* tetragonal Ga1 La2 Pt1 (P4/mmm): TM average volume per atom 24.9 Å³ per atom
* cubic Au1 Sn2 (Fm3̄m): r2SCAN average volume per atom 25.3 Å³ per atom; vs measured: Au1 Sn2 (Pbca): volume = 23.88 Å³/atom (diffraction)
* rhombohedral cadmium cyanamide (R3̄m), biaxial ε∥ = -1%, (0001) plane: r²SCAN+D3(BJ)-ATM E_strained − E_unstrained 1.134 meV per atom, avg. in-plane stress (+ = tension) -1.404 GPa
* orthorhombic Ge1 O8 Ti3 (Pmmm): r2SCAN calculated minimum direct band gap 1.877 eV